ScCu2AlO4 (space group P-3m1) was studied in rigid-ion Morse (force field), where its volume equals 11.3 Å³ per atom.
GeHfN8Si4 (space group R3m, No. 160) was studied in r2SCAN+rVV10, where its volume equals 9.4 Å³ per atom.
Within PBEsol, CSi3 (space group R3m, No. 160) is found to have a volume of 14.2 Å³ per atom.
tetragonal strontium titanate (space group I4/mcm, No. 140) was studied in SevenNet-l3i5 (machine-learned potential), where its volume equals 12.2 Å³ per atom. As measured, SrTiO3 (I4/mcm) has a volume of 11.84 Å³/atom (diffraction).
Within revPBE, SnSiO4 (space group C2) is found to have a volume of 18.8 Å³ per atom.
Sr4HfZrTi2O12 (space group Pmm2) was studied in PBEsol, where its volume equals 13.1 Å³ per atom.
SSeZn2 (space group R3m, No. 160) was studied in PBEsol, where its volume equals 20.7 Å³ per atom.
Cl3Cs2F3Pt (space group Fmm2, No. 42) was studied in PBEsol, where its volume equals 25.6 Å³ per atom.
Within PBEsol, orthorhombic nickel monosilicide (space group Pnma, No. 62) is found to have a volume of 11.8 Å³ per atom. Experiment gives it a volume of 12.15 Å³/atom (diffraction).
Within PBEsol, bct indium is found to have a volume of 25.5 Å³ per atom. Experiment gives it a volume of 25.49 Å³/atom (diffraction).
rock-salt scandium bismuthide (space group Fm-3m, No. 225) was studied in PET-OMAD-S (machine-learned potential), where its volume equals 26.1 Å³ per atom.
Within WC, HfZrO4 (space group Pban) is found to have a volume of 11.0 Å³ per atom.
Within PBE, BaO6SrZr2 (space group Cmmm, No. 65) is found to have a volume of 14.7 Å³ per atom.
NiO4Pt (space group P2/m, No. 10) was studied in rev-vdW-DF2, where its volume equals 10.9 Å³ per atom.
Within PBEsol, Fe3Mn (space group Pm-3m, No. 221) (remark: doubtful) is found to have a volume of 10.0 Å³ per atom.
Within r2SCAN+rVV10, Cd2Mg2SSe5Zn2 (space group P3m1, No. 156) is found to have a volume of 25.0 Å³ per atom.
Within PET-MAD-S 1.6 (machine-learned potential), CaMg2Bi2 (space group P-3m1) is found to have a volume of 30.4 Å³ per atom. In the lab, it shows a volume of 29.57 Å³/atom (173 K, diffraction).
MgCd2O3 (space group P3m1) was studied in PBE, where its volume equals 15.3 Å³ per atom.
SnPtS2Se2 (space group P2/m) was studied in PBE+D3(BJ), where its volume equals 21.6 Å³ per atom.
Ge2PtZr (space group Pmma, No. 51) was studied in LDA, where its volume equals 16.8 Å³ per atom.
HgMgS4Zn2 (space group Pm, No. 6) was studied in PET-OMAD-S (machine-learned potential), where its volume equals 21.4 Å³ per atom.
C2HfSi (space group R3m, No. 160) was studied in PBEsol, where its volume equals 13.0 Å³ per atom.
BaSrHfPbO6 (space group Pmmm) was studied in MACE-MPA-0 (machine-learned potential), where its volume equals 15.3 Å³ per atom.
Within MACE-MPA-0 (machine-learned potential), TaW3Ge4Si4 (space group Cm) is found to have a volume of 14.6 Å³ per atom.
Within PBE, CoIn9KNi (space group P-6m2, No. 187) is found to have a volume of 24.7 Å³ per atom.
Ge5STe4 (space group Cm, No. 8) was studied in PET-MAD-S 1.6 (machine-learned potential), where its volume equals 26.7 Å³ per atom.
MgS2Zn (space group Pmc21, No. 26) was studied in PBE, where its volume equals 21.6 Å³ per atom.
Mg4SeTe3 (space group P3m1, No. 156) was studied in MACE-MPA-0+D3(BJ) (machine-learned potential), where its volume equals 31.3 Å³ per atom.
In6Ga2Te3Se5 (space group Pm) was studied in PBE+D3(BJ), where its volume equals 30.1 Å³ per atom.
Within RPBE, Ti2TaNbCo12 (space group I4/mmm) is found to have a volume of 12.0 Å³ per atom.
Within r2SCAN+rVV10, CdMg2SSe5Zn3 (space group P3m1, No. 156) is found to have a volume of 24.0 Å³ per atom.
TaNbP2 (space group Pc) was studied in PBEsol, where its volume equals 15.5 Å³ per atom.